Computed values

* Ga₅AlRu₂Mn₄ in I4mm, tetragonal: DFT (PBEsol) (remark: not the ground state; doubtful: it relaxed to a cell whose proportions differ from the given one's by over 8%) B0 171 GPa
* Be₂SSe in P-4m2, tetragonal, uniaxial strain ε = -1.6% along [110]: r²SCAN0 calculated band gap Eg 4.27 eV
* GeSe₂ in C222₁, orthorhombic: DFT (PBEsol) lowest optical phonon frequency at Γ (imaginary shown as negative) -37.21 1/cm
* kotulskite (PdTe) in P6₃/mmc, hexagonal, uniaxial strain ε = -1.5% along [0001]: HISS (remark: without LO-TO splitting) highest Γ-point phonon frequency 198 1/cm
* Sn₂Pb₃S₂Se₃ in R3m, rhombohedral: DFT-LDA volume per atom 25.4 Å³/atom
* Cs3Cu3As2 in R-3m: DFT (PBEsol) volume per atom 28.9 Å³/atom
* AlGa₃InP₅ in Imm2, orthorhombic: HSE06 hybrid DFT calculated Eg^dir 2.121 eV
* BiMgPbH in P4/nmm, tetragonal: DFT (PBEsol) DOS near EF (about ±0.2 eV) 0.139 states/eV per atom
* GaAlY₆C₂ in Fm-3m, cubic: DFT (PBEsol) B0 83 GPa
* GaMn₃ in Fm-3m, cubic: DFT (PBEsol) formation energy per atom -0.07 eV per atom
* ZnSiN2 in I-42d: r2SCAN meta-GGA lowest optical phonon frequency at Γ (imaginary shown as negative) 185.1 1/cm, directionally averaged lattice thermal conductivity κL at 300 K 52.16 W/(m·K), κL perpendicular to c at 300 K 50.98 W/(m·K), lattice contribution to the c-axis thermal conductivity at 300 K 54.53 W/(m·K), Tr(κL)/3 at 300 K with zero isotopic mass variance 54.82 W/(m·K)
* ReNb₂ZrS₈ in P3m1, trigonal: HSE06+D3(BJ) DOS near EF (about ±0.4 eV) 0.309 states/eV per atom, spin polarization near the Fermi level -33.93 %, largest atomic spin magnetic moment 0.528 Bohr magnetons
* Sr2Cu2Ag in Immm: PET-OMAD-S (machine-learned potential) volume per atom 23.1 Å³/atom
* TaNbRh2In in Cmcm: HSE06 hybrid DFT polycrystalline longitudinal sound velocity 4.695 km s⁻¹, polycrystalline transverse sound velocity 2.262 km s⁻¹, elastic Debye temperature θD 295.5 K
* Cu₂MgGeTe₃Se in Cm, monoclinic: GW (G0W0 from r²SCAN) calculated band gap Eg 0.67 eV
* ZrSnI₆ in R-3, rhombohedral: r2SCAN meta-GGA volume per atom 41.1 Å³/atom
* Ga₃B₂As₄Sb in R3m, rhombohedral: PET-OMat-S+D3(BJ) (machine-learned potential) formation energy per atom 0.02 eV per atom
* Ag₂Pt₅Pd in P2/m, monoclinic: r2SCAN meta-GGA formation energy per atom -0.03 eV per atom
* Ag2MgGeS2Se2 in Fmm2: DFT (PBEsol) (remark: without LO-TO splitting) highest Γ-point phonon frequency 341 1/cm
* TiCuAl3 in P3m1: WC DOS near EF (about ±0.2 eV) 0.610 states/eV per atom
* MgSiO₃ in R32, rhombohedral: rigid-ion Morse (force field) elastic modulus C44 46.16 GPa, Poisson's ratio (Hill) 0.343, polycrystalline longitudinal sound velocity 9.273 km s⁻¹, polycrystalline transverse sound velocity 4.532 km s⁻¹, elastic Debye temperature θD 725.9 K; vs measured: MgSiO3 (Pbca): Poisson's ratio = 0.215 (295 K, Voigt-Reuss-Hill average of measured elastic constants); MgSiO3 (Pnma): longitudinal speed of sound = 11.03 km/s (isotropic average of Brillouin elastic constants); MgSiO3 (enstatite, Pbca): Debye temperature = 719 K; MgSiO3 (perovskite, Pnma): transverse speed of sound = 6.69 km/s (298 K, isotropic average)
* Ba2HfTiRh2As4 in C222: r2SCAN meta-GGA formation energy per atom -1.12 eV per atom
* ZnSnF6 in R-3: PET-MAD-S 1.6 (machine-learned potential) formation energy per atom -2.33 eV per atom
* LiF in P6₃/mmc, hexagonal: DFT (PBEsol) volume per atom 9.4 Å³/atom; vs measured: LiF (Fm-3m): volume = 8.17 Å³/atom (diffraction)